Formula	Symmetry	System	Functional	Remark	Result	expt.
ZrCdAg2S4	I-42m	-	HSE06	-	lattice constant a 5.828 angstrom; unit-cell edge length c 11.74 angstrom; ρ 4.562 g cm⁻³; mean nearest-neighbour (NN) spacing 2.476 angstrom; shortest S–X distance (X in the first shell) 2.420 angstrom; longest S–X distance (X = first-shell neighbor) 2.572 angstrom	-
Zn4YBa	C2/m	-	r2SCAN	-	lattice constant a 9.460 angstrom; ρ 5.681 g cm⁻³; mean nearest-neighbour (NN) spacing 2.760 angstrom; average distance d_avg from Zn to the 3 nearest atoms 2.606 angstrom	-
In7P6Sb	R3m	-	r2SCAN	-	lattice constant a 4.238 angstrom; unit-cell edge length c 72.92 angstrom; ρ 4.881 g cm⁻³; mean nearest-neighbour (NN) spacing 2.573 angstrom	-
CsC	P-62m	-	r2SCAN	-	lattice constant a 8.609 angstrom; unit-cell edge length c 5.968 angstrom; ρ 3.769 g cm⁻³; mean nearest-neighbour (NN) spacing 2.323 angstrom	a = 8.637 Å
GaInCu2Te4	I-4	-	HSE06	-	lattice constant a 6.155 angstrom; unit-cell edge length c 12.29 angstrom; ρ 5.862 g cm⁻³; mean nearest-neighbour (NN) spacing 2.632 angstrom; average distance d_avg from Cu to the 4 nearest atoms 2.607 angstrom	-
WRu2Zn	Fm-3m	-	r2SCAN	-	lattice constant a 6.077 angstrom; ρ 13.36 g cm⁻³; mean nearest-neighbour (NN) spacing 2.632 angstrom; shortest W–X distance (X in the first shell) 2.632 angstrom; longest W–X distance (X = first-shell neighbor) 2.632 angstrom	-
Rh3Cu6InSn2	C2/m	-	r2SCAN	-	lattice constant a 9.496 angstrom; b lattice parameter 5.393 angstrom; unit-cell edge length c 6.663 angstrom; ρ 10.15 g cm⁻³; mean nearest-neighbour (NN) spacing 2.689 angstrom; β angle of the conventional unit cell 91.24 °	-
Ag2HgSiSe3Te	Cm	+1.5% biaxial strain in the (001) plane	r2SCAN	-	lattice constant a 8.661 angstrom; b lattice parameter 8.500 angstrom; unit-cell edge length c 7.294 angstrom; ρ 6.133 g cm⁻³; mean nearest-neighbour (NN) spacing 2.468 angstrom; shortest Se–X distance (X in the first shell) 2.291 angstrom	-
AlAu2Mg2	C2/m	-	r2SCAN	-	lattice constant a 8.962 angstrom; ρ 8.324 g cm⁻³; mean nearest-neighbour (NN) spacing 2.673 angstrom; average distance d_avg from Au to the 10 nearest atoms 2.812 angstrom	-
Sn2ScLiO6	R3	-2.4% uniaxial strain along [0001]	HSE06	-	lattice constant a 5.325 angstrom; unit-cell edge length c 13.79 angstrom; ρ 5.671 g cm⁻³; mean nearest-neighbour (NN) spacing 2.033 angstrom; shortest Li–X distance (X in the first shell) 2.069 angstrom; longest Li–X distance (X = first-shell neighbor) 2.069 angstrom	-
NbWRu6Si4	I4/mmm	at 2 GPa	PBEsol	-	lattice constant a 4.069 angstrom; unit-cell edge length c 18.93 angstrom; ρ 10.55 g cm⁻³; mean nearest-neighbour (NN) spacing 2.516 angstrom; shortest W–X distance (X in the first shell) 2.755 angstrom; longest W–X distance (X = first-shell neighbor) 3.243 angstrom	-
thallium(I) orthovanadate	Imm2	-0.75% uniaxial strain along [100]	r2SCAN	-	lattice constant a 5.836 angstrom; b lattice parameter 8.258 angstrom; unit-cell edge length c 6.514 angstrom; ρ 7.702 g cm⁻³; mean nearest-neighbour (NN) spacing 2.013 angstrom; shortest V–X distance (X in the first shell) 1.707 angstrom	-
PtMoNb2	Immm	-	PBEsol	-	lattice constant a 4.517 angstrom; b lattice parameter 4.519 angstrom; unit-cell edge length c 6.410 angstrom; ρ 12.10 g cm⁻³; mean nearest-neighbour (NN) spacing 2.769 angstrom; average distance d_avg from Mo to the 8 nearest atoms 2.770 angstrom	-
AgNaC2	P4/mmm	-	HSE06	-	lattice constant a 3.786 angstrom; unit-cell edge length c 5.328 angstrom; ρ 3.367 g cm⁻³; mean nearest-neighbour (NN) spacing 1.817 angstrom	-
AlGaBSb3	Imm2	-	r2SCAN	-	lattice constant a 4.105 angstrom; b lattice parameter 4.122 angstrom; unit-cell edge length c 17.92 angstrom; ρ 5.179 g cm⁻³; mean nearest-neighbour (NN) spacing 2.506 angstrom; average distance d_avg from Sb to the 4 nearest atoms 2.546 angstrom	-
In4AuPd2	C2/m	-	PBEsol	doubtful: the k-mesh, or the interpolation on it, may be too coarse	lattice constant a 7.271 angstrom; b lattice parameter 4.278 angstrom	-
Tl2KRbCl4	P2/m	-	HSE06	-	lattice constant a 7.980 angstrom; b lattice parameter 4.605 angstrom; unit-cell edge length c 7.983 angstrom; ρ 4.053 g cm⁻³; mean nearest-neighbour (NN) spacing 3.239 angstrom; β angle of the conventional unit cell 109.4 °	-
cubic nitrogen dioxide	-	-	r2SCAN+D3(BJ)	doubtful	lattice constant a 7.696 angstrom; mean nearest-neighbour (NN) spacing 1.186 angstrom	a = 7.77 Å (NO2 type (C26), cubic)
Lu4Ba3O9	R32	+1% biaxial strain in the (0001) plane	r2SCAN	-	lattice constant a 6.059 angstrom; unit-cell edge length c 24.77 angstrom; ρ 7.944 g cm⁻³; mean nearest-neighbour (NN) spacing 2.279 angstrom; shortest Ba–X distance (X in the first shell) 2.725 angstrom; longest Ba–X distance (X = first-shell neighbor) 2.832 angstrom	-
BaLa2Se3	P-3m1	-	r2SCAN	-	lattice constant a 4.407 angstrom; unit-cell edge length c 10.97 angstrom; ρ 5.869 g cm⁻³; mean nearest-neighbour (NN) spacing 3.100 angstrom	-
Sn2AuNi2Pd	Cmmm	-	r2SCAN	-	lattice constant a 5.504 angstrom; b lattice parameter 9.122 angstrom; unit-cell edge length c 4.240 angstrom; ρ 10.27 g cm⁻³; mean nearest-neighbour (NN) spacing 2.623 angstrom; average distance d_avg from Au to the 6 nearest atoms 2.693 angstrom	-
Cd4MgSe5	R3m	-2.4% biaxial strain in the (0001) plane	HSE06	-	lattice constant a 4.216 angstrom; unit-cell edge length c 53.91 angstrom; ρ 5.215 g cm⁻³; mean nearest-neighbour (NN) spacing 2.612 angstrom; shortest Se–X distance (X in the first shell) 2.572 angstrom; longest Se–X distance (X = first-shell neighbor) 2.650 angstrom	-
Al2InScN4	C2/m	-	r2SCAN	-	lattice constant a 10.22 angstrom; b lattice parameter 3.063 angstrom; unit-cell edge length c 5.260 angstrom; ρ 5.524 g cm⁻³; mean nearest-neighbour (NN) spacing 2.110 angstrom; β angle of the conventional unit cell 99.81 °	-
SnTa4C2As	P-6m2	-	r2SCAN	-	lattice constant a 3.300 angstrom; unit-cell edge length c 12.70 angstrom; ρ 13.06 g cm⁻³; mean nearest-neighbour (NN) spacing 2.354 angstrom	-
Sn2GeSi9	P3m1	+2.4% uniaxial strain along [0001]	r2SCAN	-	lattice constant a 3.953 angstrom; unit-cell edge length c 20.29 angstrom; ρ 3.404 g cm⁻³; mean nearest-neighbour (NN) spacing 2.431 angstrom; shortest Sn–X distance (X in the first shell) 2.522 angstrom; longest Sn–X distance (X = first-shell neighbor) 2.649 angstrom	-
W3Nb2C2N3	P3m1	-	r2SCAN	-	lattice constant a 2.924 angstrom; unit-cell edge length c 14.31 angstrom; ρ 12.60 g cm⁻³; mean nearest-neighbour (NN) spacing 2.182 angstrom	-
NaCuC2	P4/mmm	-	HSE06	-	lattice constant a 3.791 angstrom; unit-cell edge length c 4.963 angstrom; ρ 2.573 g cm⁻³; mean nearest-neighbour (NN) spacing 1.774 angstrom	a = 3.766 Å (X-ray powder diffraction)
AgCa2SrN	P4/mmm	-	r2SCAN	-	lattice constant a 4.839 angstrom; unit-cell edge length c 5.294 angstrom; ρ 3.880 g cm⁻³; mean nearest-neighbour (NN) spacing 2.666 angstrom	-
Ga7AlN4P4	P3m1	-	r2SCAN	-	lattice constant a 3.513 angstrom; unit-cell edge length c 23.11 angstrom; ρ 4.673 g cm⁻³; mean nearest-neighbour (NN) spacing 2.081 angstrom	-
InAlO3	P63/mmc	at 3 GPa	r2SCAN	-	lattice constant a 3.236 angstrom; unit-cell edge length c 11.82 angstrom; ρ 5.882 g cm⁻³; mean nearest-neighbour (NN) spacing 1.927 angstrom; average of the 5 shortest interatomic distances from the Al site 1.869 angstrom	-
RuPbTeO6	P312	at 2.5 GPa	HSE06	-	lattice constant a 5.215 angstrom; unit-cell edge length c 5.320 angstrom; ρ 7.049 g cm⁻³; mean nearest-neighbour (NN) spacing 2.002 angstrom; shortest Pb–X distance (X in the first shell) 2.541 angstrom; longest Pb–X distance (X = first-shell neighbor) 2.541 angstrom	-
B2 InLa	-	-	r2SCAN	-	lattice constant a 3.957 angstrom; ρ 6.801 g cm⁻³; mean nearest-neighbour (NN) spacing 3.427 angstrom	a = 3.985 Å (CsCl type, 298 K)